Simulation summary

As measured, CdTe (F-43m) has an electron affinity of 4.28 eV. r²SCAN predicts that the (101̄0) facet of wurtzite cadmium telluride [No. 186] (slab thickness = 4.0 Å) has a CBM depth below vacuum of 3.42 eV.

GGA-PBEsol gives the (112̄0) facet of InGaAlAs₃ [No. 156] (slab thickness = 8.2 Å) a CBM depth below vacuum of 4.07 eV.

GGA-PBEsol predicts that the (100) facet of BiTaTe₄ [No. 31] (slab thickness = 7.8 Å) has a CBM depth below vacuum of 4.34 eV.

Experimentally, PbSe (Fm-3m) has an electron affinity of 4.2 eV. DFT-LDA predicts that the (110) facet of rock salt lead selenide (slab thickness = 8.7 Å) has a CBM depth below vacuum of 3.91 eV.

HSEsol gives a sheet of InS (indium monosulfide) [No. 187] (2 monolayers) a CBM depth below vacuum of 4.46 eV.

HSE06@PBE gives the (001) facet of alpha-cristobalite germanium dioxide (slab thickness = 9.1 Å) a CBM depth below vacuum of 5.66 eV.

When the (110) surface of GaP (F-43m) is measured, the electron affinity is 3.45 eV (single crystal, (110) face, cleaved surface, approximate preliminary value, photoemission). HSE06@PBE predicts that the (110) surface of zinc-blende GaP [F-43m] (11.5 Å film) has a CBM depth below vacuum of 3.96 eV.

GGA-PBEsol predicts that the (112̄0) facet of MgCd₂O₃ [No. 156] (slab thickness = 6.9 Å) has a CBM depth below vacuum of 4.61 eV.

In the lab, ZrO2 (phase not stated) shows an electron affinity of 2.07 eV. GGA-PBE predicts that the (101) facet of t-zirconia (slab thickness = 11.8 Å) has a CBM depth below vacuum of 3.09 eV.

PBE+D3 gives the (112̄0) facet of CdHgSeTe [No. 160] (slab thickness = 6.7 Å) a CBM depth below vacuum of 3.99 eV.

HSE06@PBE predicts that the (110) facet of hafnon (hafnium silicate) (slab thickness = 9.4 Å) has a CBM depth below vacuum of 2.97 eV.

PBE+D3(BJ) gives a sheet of Hf₃ZrS₈ [No. 12] (2 monolayers) a CBM depth below vacuum of 5.27 eV.

When Bi2Te3 (R-3m) is measured, the electron affinity is 5.2 eV. rev-vdW-DF2 gives a sheet of Bi₂Te₃ (bismuth telluride) [No. 166] (2 monolayers) a CBM depth below vacuum of 4.61 eV.

r2SCAN+rVV10 gives a sheet of HfZr₂SnS₈ [No. 8] (1L nanosheet) a CBM depth below vacuum of 5.58 eV.

Measurements on SnO (P4/nmm) find an electron affinity of 3.8 eV (printed film about 4 nm thick, UPS). HSEsol predicts that a sheet of SnO (tin monoxide) [No. 31] (1L nanosheet) has a CBM depth below vacuum of 2.75 eV.

DFT-LDA gives the (112̄0) facet of GaAl₂PAs₂ [No. 156] (slab thickness = 7.9 Å) a CBM depth below vacuum of 4.35 eV.

r²SCAN gives the (100) facet of AlNbO₄ (aluminum niobate) [No. 4] (slab thickness = 4.9 Å) a CBM depth below vacuum of 4.35 eV.

Experimentally, CuInS2 (chalcopyrite, I-42d) has an electron affinity of 4.04 eV. GGA-PBE predicts that the (110) surface of chalcopyrite CuInS2 [I-42d] (7.9 Å film) has a CBM depth below vacuum of 4.42 eV.

SCAN gives the (111) facet of CaCl₂ (calcium chloride) [No. 225] (slab thickness = 7.6 Å) a CBM depth below vacuum of 1.85 eV.

Measurements on SiO2 (amorphous) find an electron affinity of 0.9 eV (298 K). GGA-PBEsol predicts that the (001) facet of rutile-type silica (slab thickness = 5.4 Å) has a CBM depth below vacuum of 3.77 eV.

PBE+D4 gives a sheet of AlGaCl₆ [No. 5] (1L nanosheet) a CBM depth below vacuum of 4.08 eV.

LAK gives a sheet of PtS₂ (platinum disulfide) [No. 164] (1L nanosheet) a CBM depth below vacuum of 4.54 eV.

GGA-PBE predicts that the (010) facet of diaspore (HAlO₂) (slab thickness = 5.7 Å) has a CBM depth below vacuum of 2.76 eV.

GGA-PBEsol gives the (112̄0) facet of ZnSnN₂ (zinc tin nitride) [No. 160] (slab thickness = 5.1 Å) a CBM depth below vacuum of 4.88 eV.